DFT results

[DFT (PBEsol)] trigonal N6 Nb4 V1 Zr1 in P3m1, keeping the RuNb₄VN₆ lattice: nearest-neighbor distance averaged over all atoms = 2.145 Å, ⟨d⟩ from the Zr site to its 6 NNs = 2.221 Å
[MACE-MPA-0+D3(BJ) (machine-learned potential)] InN (indium mononitride): volume per atom = 15.8 A^3/atom; vs measured: volume 15.39 Å³/atom (diffraction)
[MACE-MPA-0+D3(BJ) (machine-learned potential)] trigonal Cu1 I1 P1 Sb1 in P3m1: volume per atom = 23.2 A^3/atom
[DFT (PBE)] trigonal Ga2 N1 P1 in P3m1, -1.5% (0001) biaxial strain: total energy per atom referenced to zero strain = 5.085 meV/atom, avg. in-plane stress (+ = tension) = -3.368 GPa
[DFT (PBE)] monoclinic In1 O6 Sc3 in Cm: average electron effective mass = 0.58 m₀
[SevenNet-l3i5 (machine-learned potential)] orthorhombic Hf2 O8 Sn1 Ti1 in Immm, +0.75% strain applied along the [010] axis: total energy per atom referenced to zero strain = 0.650 meV/atom, σ (uniaxial, tension positive) = 2.297 GPa
[DFT (PBEsol)] rhombohedral Bi1 Fe2 O6 Ti1 in R3, +3% biaxial (0001) strain at constant perpendicular cell length: net magnetization = 0.01 μB per atom
[DFT (PBE)] tetragonal zirconium oxide sulfide in P4/nmm (remark: doubtful): one-third of the trace of the high-frequency dielectric tensor = 10.27, polarization-averaged long-wavelength refractive index = 3.205
[DFT (PBEsol)] CaIn in Pm-3m (remark: doubtful): DOS within ~0.2 eV of E_F = 0.488 states/eV per atom
[DFT (PBEsol)] MgCd2ZnO4 in P3m1: formation energy = -1.51 eV atom⁻¹
[DFT (PBE)] CoNi5Al6 in P2/m, -1.6% biaxial strain in the (001) plane: length of lattice vector a = 6.331 Å, unit-cell edge length b = 2.850 Å, lattice parameter c = 8.227 Å, ρ = 5.990 g cm⁻³, nearest-neighbor distance averaged over all atoms = 2.474 Å, shortest Co–neighbor distance in the first coordination shell = 2.460 Å
[DFT (r2SCAN)] trigonal Cd1 Pb1 S2 in P3m1: volume per atom = 30.0 A^3/atom
[DFT (PBEsol)] zinc-blende tantalum(IV) carbide: computed bandgap energy = 0.00 eV
[hybrid DFT (HSE06)] MoS₂ (moly disulfide), ultrathin sheet, uniaxial strain of -0.8% in the sheet plane, transverse to the shortest primitive vector: computed smallest valence-to-conduction band gap at the same k-point = 2.195 eV
[DFT (PBEsol)] GaAl4N5 in R3m: bulk elastic modulus = 198 GPa
[DFT (r2SCAN)] Cd2AsH in P4/mmm: min. optical phonon freq. at Γ (imag. as negative) = -32.01 1/cm